PtCuGa4 [P4/mmm], (101) surface, 10.1 Å film by HSE06 -> calculated band gap 0.0 eV
Ca6HfS8 [#225] by HSE06 -> calculated band gap 3.3 eV
V3Mo3Si2 (10-10) [#155], 9.7 Å film by HSE12s -> calculated band gap 0.0 eV
VRuCoGa [#216] by OFR2 -> calculated band gap 0.0 eV
Ta7Fe6 [R-3m] by PBEsol+DMFT -> calculated band gap 0.0 eV
Nb2Cu [#140] by optB86b-vdW -> calculated band gap 0.0 eV
TiWAg3Al3 [#47] by AM05 -> calculated band gap 0.0 eV
Ca2NbN3 (001) [#15], 10.5 Å film by HSE06 -> calculated band gap 2.6 eV
Ti2ZnAl3 [P63/mmc], (10-10) surface, 13.3 Å film by PBEsol -> calculated band gap 0.0 eV
CrIrNi, (010) surface slab, about 8 Å thick (on the ordered crystal's own axes) by LDA -> calculated band gap 0.0 eV
In2Te3 (0001) [#167], 6.7 Å film by HSE06 -> calculated band gap 0.8 eV; vs measured: bulk In2Te3 (sphalerite, high-temperature, F-43m): band gap 1.0 eV (298 K, approximate)
Sr2FeTaO6 (010) [#14], 8.4 Å film by HSE06 (remark: not the ground state) -> calculated band gap 2.8 eV; vs measured: Sr2FeTaO6 (alloy, Pnma): band gap 2.08 eV (nanostructure, diffuse reflectance)
Ru6Pt (100) [#12], 8.8 Å film by HSE06 -> calculated band gap 0.0 eV
ordered Mg0.5Zn0.5InSiN3 [#1] by HSE06 -> calculated band gap 3.1 eV
Mg2ZrO4 [C2/m], (010) surface, 6.6 Å film by r2SCAN -> calculated band gap 3.7 eV
RhPCl2 [#156], ultrathin sheet, 2 layers by HISS -> calculated band gap 3.0 eV
MgV2O6 [#12] by HSE06 -> calculated band gap 4.1 eV
PdNi3 (010) [#12], 5.2 Å film by r2SCAN -> calculated band gap 0.0 eV
ordered Ni2Ge0.5Si0.5 (100) [#31], 7.5 Å film by LDA -> calculated band gap 0.0 eV
CoPd (11-20) [#187], 6.6 Å film by HSE06 -> calculated band gap 0.0 eV; vs measured: bulk Pd0.5Co0.5 (alloy): band gap 0 eV (metallic, no gap)
YCu4Al2 (101) [#139], 4.0 Å film by HISS -> calculated band gap 0.0 eV
ordered Pt3Ge1.5Si0.5 (010) [#38], 5.2 Å film by HSE06 -> calculated band gap 0.0 eV
Sc2HfRu3 [P4/mmm] by HSE12 -> calculated band gap 0.0 eV
TiNbMo4 [#65] by LDA -> calculated band gap 0.0 eV
Pb3Sn3S2Se4 (10-10) [#164], 3.6 Å film by HISS -> calculated band gap 1.4 eV
ordered Ta0.5Nb0.5P2 [#1] by SCAN -> calculated band gap 0.0 eV
AuCuSeS3 [P21/m], (001) surface, 7.6 Å film by HSE06 -> calculated band gap 1.4 eV
K2N2Cl, (010) surface slab, about 8 Å thick (on the ordered crystal's own axes), with Cs for the outermost K by HSE06 -> calculated band gap 0.0 eV
HfZrTiNi4As4 [Pm] by HSE06 -> calculated band gap 0.0 eV
Ca5MnP4 [#8] by HSE12s (remark: not the ground state) -> calculated band gap 1.6 eV
Ca3Zn2As4 [C2/m], (010) surface, 4.1 Å film by r2SCAN -> calculated band gap 1.0 eV
UAsTe (100) [#129], 4.1 Å film by r2SCAN (remark: doubtful: the cell isn't fully relaxed) -> calculated band gap 0.0 eV; vs measured: bulk UAsTe (UGeTe type, I4/mmm): band gap 0 eV (metallic, no gap)